GaSe (space group P-6m2), Bi substituting for Ga (site 1 of 2), 6.25% Bi | r²SCAN+D3(BJ) | lattice parameter along the a axis 3.776 Å | lattice parameter c 16.19 Å | average bond length at the dopant site (4 nearest neighbors) 2.796 Å | relative change in volume per atom 2.111 %
InPdPtY (space group F-43m), (110)-oriented surface, 9.5 Å film | PBEsol | work function Φ 3.66 eV
SnCu3 (space group I4/mmm), neutral tin-site vacancy (V(Sn)), 32-atom cell, Sn-rich | r²SCAN+D3(BJ)-ATM (remark: doubtful) | ΔE_f 1.05 eV
ZnAgHf (space group P-62m), (10-10)-oriented surface, 13.4 Å film | HSE06 (remark: doubtful: it includes the strain energy of another functional's geometry) | specific surface energy 1.62 J/m^2
RbBeI3 (space group C2/m), (001) surface, 12.0 Å film | PBEsol | computed band gap 4.02 eV
ordered Rb0.5K0.5AgTe (space group P-3m1) | SG4 (remark: doubtful: it includes the strain energy of another functional's geometry) | E_form -0.56 eV/atom
Ta4Ir (space group I4/m), (110) surface, 10.1 Å film | PBEsol | N(E) within ~0.2 eV of E_F 1.093 states/eV per atom
Pb2AcNaSeS3 (space group Imm2) | HSE06 | mass density 6.339 g/cm³ | average nearest-neighbour interatomic distance 2.951 Å | lattice parameter along the a axis 6.040 Å | unit cell dimension b 6.106 Å | lattice parameter c 11.93 Å | mean nearest-neighbour (NN) distance of sulfur for a coordination number of 6 3.012 Å
Ga2AuRh4Fe (space group P4/mmm), neutral iron antisite on the gold site (Fe(Au)), 32-atom cell | HSE06 | N(E) within ~0.4 eV of E_F 0.325 states/eV per atom | DOS spin polarization near E_F -21.73 % | total magnetization of the cell 25.19 Bohr magnetons | highest spin moment of any atom 3.683 Bohr magnetons
MoTa (space group P4/nmm), (100)-oriented surface, 9.6 Å film | r2SCAN | work function Φ 3.84 eV
FeNi3 (space group P4/nmm), (100)-oriented surface, 7.3 Å film | PBEsol | work function Φ 4.47 eV
ordered In0.5Ga0.5S (space group Cm), two-dimensional structure, 2 layers | HSE03 (remark: doubtful) | CBM depth below vacuum 3.35 eV
HfO2 (space group C2/m) | HSE06 | computed minimum vertical band gap 6.628 eV [measured: HfO2 (monoclinic, P21/c): smallest direct gap 5.61 eV (powder, 300 K, diffuse reflectance)]
MnS2O6F2 (space group P-3) | LDA+U | conduction-band effective mass 0.57 m0
ScVFe2 (space group P4/mmm), (110) surface, 10.3 Å film | LDA | computed band gap 0.00 eV
NiIr8 (space group I4/mmm), (110)-oriented surface, 11.4 Å film | r2SCAN | N(E) within ~0.2 eV of E_F 1.206 states/eV per atom